| formula | space group | system | theory | remark | result | experiment |
|---|---|---|---|---|---|---|
| Co1 Ni3 | R-3m | (0001) in-plane biaxial strain of +0.8% | r2SCAN | - | lattice constant a 2.473 Å; lattice parameter c 24.17 Å; ρ_calc 9.147 g/cm³; ⟨dNN⟩ 2.467 Å; min. Co–1NN distance 2.464 Å; longest Co bond length in the first coordination shell 2.473 Å | - |
| Fe1 Si1 Y1 | P4/nmm | - | r2SCAN | - | lattice constant a 4.039 Å; lattice parameter c 6.462 Å; ρ_calc 5.446 g/cm³; ⟨dNN⟩ 2.495 Å | c = 6.8 Å (powder) |
| AlB2N3 | P3m1 | +1% biaxial strain in the (11-20) plane | r2SCAN | - | lattice constant a 2.770 Å; lattice parameter c 6.830 Å; ρ_calc 3.340 g/cm³; ⟨dNN⟩ 1.601 Å; min. B–1NN distance 1.533 Å; longest B bond length in the first coordination shell 1.704 Å | - |
| Ga1 In1 S2 Te2 Zn1 | P1 | - | r2SCAN | - | lattice constant a 5.552 Å; b-axis length 5.812 Å; lattice parameter c 7.027 Å; ρ_calc 4.945 g/cm³; ⟨dNN⟩ 2.435 Å | - |
| dicalcium cuprate | Immm | uniaxial [001] strain of +1% | r2SCAN | - | lattice constant a 3.242 Å; b-axis length 3.769 Å; lattice parameter c 12.22 Å; ρ_calc 4.264 g/cm³; ⟨dNN⟩ 2.057 Å; min. O–1NN distance 1.885 Å | Ca2CuO3 (Immm): a = 3.259, b = 3.779, c = 12.239 Å (diffraction, on the paper's own axes); unstrained Ca2CuO3 (Immm): density 4.28 g/cm³ (single crystal, directly measured density) |
| oxygen | Cmcm | - | r2SCAN+D3(BJ) | doubtful | lattice constant a 7.502 Å; b-axis length 4.109 Å; ⟨dNN⟩ 1.203 Å | - |
| Al1 K1 S2 | C2/c | - | r2SCAN | - | lattice constant a 7.818 Å; b-axis length 10.82 Å; lattice parameter c 5.804 Å; ρ_calc 2.014 g/cm³; ⟨dNN⟩ 2.500 Å; lattice angle β of the conventional cell 119.1 deg | - |
| MgLaNi2Bi2 | P-3m1 | - | r2SCAN | - | lattice constant a 4.478 Å; lattice parameter c 7.454 Å; ρ_calc 8.963 g/cm³; ⟨dNN⟩ 2.784 Å | - |
| Ag1 C2 Rb1 | P4/mmm | - | r2SCAN | - | lattice constant a 4.497 Å; lattice parameter c 5.293 Å; ρ_calc 3.372 g/cm³; ⟨dNN⟩ 1.937 Å | - |
| TiSi2-type RuAl2 | - | uniaxial [010] strain of -0.75% | HSE06 | - | lattice constant a 4.697 Å; b-axis length 7.906 Å; lattice parameter c 8.762 Å; ρ_calc 6.330 g/cm³; ⟨dNN⟩ 2.562 Å; min. Al–1NN distance 2.562 Å | RuAl2 (Fddd): a = 4.715 Å (on the paper's own axes); unstrained RuAl2 (Fddd): density 6.206 g/cm³ (X-ray) |
| Au2 Ba1 Mg1 Zn2 | C2/m | - | r2SCAN | - | lattice constant a 7.831 Å; b-axis length 4.532 Å; lattice parameter c 7.616 Å; ρ_calc 8.433 g/cm³; ⟨dNN⟩ 2.822 Å; mean Mg–neighbor distance (12 nearest neighbors) 2.951 Å | - |
| Nb1 Ti1 V1 W1 | F-43m | P = 6 GPa | r2SCAN | - | lattice constant a 6.272 Å; ρ_calc 10.11 g/cm³; ⟨dNN⟩ 2.716 Å; min. W–1NN distance 2.716 Å; longest W bond length in the first coordination shell 2.716 Å; relative volume change -2.939 % | - |
| Al3 Cu1 Pd2 | P-3m1 | - | PBEsol | - | lattice constant a 4.260 Å; lattice parameter c 5.229 Å; ρ_calc 7.219 g/cm³; ⟨dNN⟩ 2.593 Å | - |
| ordered Mg0.5Zn0.5S0.5Se0.5 | Pmm2 | P = 2 GPa | r2SCAN | - | lattice constant a 3.939 Å; b-axis length 3.976 Å; lattice parameter c 5.623 Å; ρ_calc 3.784 g/cm³; ⟨dNN⟩ 2.387 Å; min. Se–1NN distance 2.430 Å | - |
| ordered HgTeSe1.5S0.5 | Cm | - | r2SCAN+D3(BJ) | - | lattice constant a 14.28 Å; b-axis length 3.945 Å; lattice parameter c 7.795 Å; ρ_calc 7.150 g/cm³; ⟨dNN⟩ 2.553 Å; lattice angle β of the conventional cell 101.8 deg | - |
| Pt1 S1 Se5 Sn2 | P3m1 | - | r2SCAN+rVV10 | - | lattice constant a 3.757 Å; lattice parameter c 17.67 Å; ρ_calc 6.606 g/cm³; ⟨dNN⟩ 2.620 Å; min. Pt–1NN distance 2.454 Å; longest Pt bond length in the first coordination shell 2.508 Å | - |
| In3 Pd1 Pt2 Zn3 Zr3 | Imm2 | - | r2SCAN | - | lattice constant a 4.669 Å; b-axis length 14.01 Å; lattice parameter c 6.553 Å; ρ_calc 10.15 g/cm³; ⟨dNN⟩ 2.820 Å; min. Zn–1NN distance 2.785 Å | - |
| ordered Cd0.4Zn0.6S0.6Te0.4 | R3m | - | r2SCAN | - | lattice constant a 4.132 Å; lattice parameter c 51.40 Å; ρ_calc 5.061 g/cm³; ⟨dNN⟩ 2.451 Å | - |
| tolovkite (IrSbS) | - | - | r2SCAN | - | lattice constant a 6.074 Å; ρ_calc 10.26 g/cm³; ⟨dNN⟩ 2.485 Å | a = 6.027 Å (tolovkite), density 10.45 g/cm³ (pyrite type, 298 K, ordered, X-ray density) |
| YPdAu4 | R3m | - | r2SCAN | - | lattice constant a 5.436 Å; lattice parameter c 13.33 Å; ρ_calc 14.36 g/cm³; ⟨dNN⟩ 2.864 Å | - |
| Li2YO6I | R-3 | at 12 GPa | r2SCAN | - | lattice constant a 4.982 Å; lattice parameter c 14.78 Å; ρ_calc 5.107 g/cm³; ⟨dNN⟩ 1.892 Å; min. Li–1NN distance 1.870 Å; longest Li bond length in the first coordination shell 1.870 Å | - |
| alpha-zinc pyrovanadate | C2/c | uniaxial [001] strain of -1% | r2SCAN | - | lattice constant a 7.474 Å; b-axis length 8.300 Å; lattice parameter c 9.997 Å; ρ_calc 3.965 g/cm³; ⟨dNN⟩ 1.740 Å; min. Zn–1NN distance 1.940 Å | Zn2V2O7 (alpha, monoclinic, C2/c): a = 7.428, b = 8.329, c = 10.089 Å (300 K, powder XRD, on the paper's own axes) |
| Ge2 Hf1 Ta1 V2 | P4mm | - | r2SCAN | - | lattice constant a 3.628 Å; lattice parameter c 7.167 Å; ρ_calc 10.68 g/cm³; ⟨dNN⟩ 2.606 Å; mean Hf–neighbor distance (5 nearest neighbors) 2.696 Å | - |
| lanthanum nickel borocarbide | I4/mmm | - | PBEsol | - | lattice constant a 3.747 Å; lattice parameter c 9.724 Å; ρ_calc 7.054 g/cm³; ⟨dNN⟩ 1.886 Å | a = 3.801 Å (298 K) |